First-principles data

| Crystal | Symmetry | System | Functional | Remark | Theoretical energy gap [eV] | lab value |
|---|---|---|---|---|---|---|
| NbSn4S6Se4 | P3m1 | under +1.2% shear between [11-20] and [1-100] | r²SCAN+D3(BJ) | - | 0.00 | - |
| NbAsP | P2/c | - | HSE | - | 0.00 | - |
| V3SSe5 | Cm | - | rev-vdW-DF2 | - | 0.00 | - |
| AuSnSb | F-43m | - | revTPSS | - | 0.00 | - |
| C12H12S4 | P21/c | 4 GPa | DD-RSH-CAM | - | 2.63 | - |
| NaLiZnS2 | P3m1 | - | HSE12 | - | 3.40 | NaLiZnS2 (alloy, P-3m1): band gap 3.41 eV (UV-Vis transmission) |
| Mg2HgCdTe4 | P3m1 | at the lattice parameters of Mg2HgZnTe4 | M08-SO | - | 2.94 | - |
| Hf2ZrTiO8 | C2/m | - | DD-r²SCANH | - | 4.63 | - |
| ZrTiSe2H2Br2 | R3m | ε_biax = -0.75% in the (0001) plane | HSE06+D3 | - | 2.00 | - |
| TaIn2 | P6222 | at the lattice parameters of TaSn2 | HSE | - | 0.00 | - |
| Sc4Co2NiZn | R-3m | +4.5% uniaxial deformation along [1-100] | WC | - | 0.00 | - |
| VCo3B2 | P6/mmm | - | HSE | - | 0.00 | - |
| MgZr8 | P6/mmm | - | HSE | - | 0.00 | - |
| Cd2SnS2Te | I4/mmm | on the lattice of Pb2SnS2Te | HSE | - | 0.00 | - |
| CoFe7 | Fm-3m | on the lattice of CoCu7 | GGA-PBEsol | - | 0.00 | - |
| AlB3N2As2 | Pmm2 | - | HSE06+D3 | - | 0.29 | - |
| C10H8Br2F2Sb2Pt | P-1 | - | HSE03+SOC | - | 0.60 | - |
| Co4Ag3 | I4/mmm | at the lattice parameters of Ir4Ag3 | r²SCAN | - | 0.00 | - |
| Ag3P11 | Cm | -1% biaxial strain in the (100) plane | GLLB-SC | - | 1.40 | - |
| 2H-CuGaO2 | P63/mmc | +2% uniaxial strain along [0001] | GW (G0W0 from PBEsol) | - | 1.95 | unstrained CuGaO2 (phase not stated): optical gap 3.6 eV (direct absorption edge, at F and L points) |
| boron nitride (BN) | P-6m2 | +3% uniaxial deformation along [1-100] | HSE | - | 5.51 | unstrained BN (P-6m2): optical gap 6.04 eV (deep-UV cryogenic micro-photoluminescence of the exciton) |
| LiNbRhAl | F-43m | - | optB88-vdW | doubtful: the gap is so narrow that the bands may be crossed or inverted | 0.09 | - |
| YCu4Al2 | I4/mmm | -3.6% biaxial strain in the (001) plane | HSE | - | 0.00 | - |
| Al5N2As2Sb | Cm | - | HSE | - | 0.00 | - |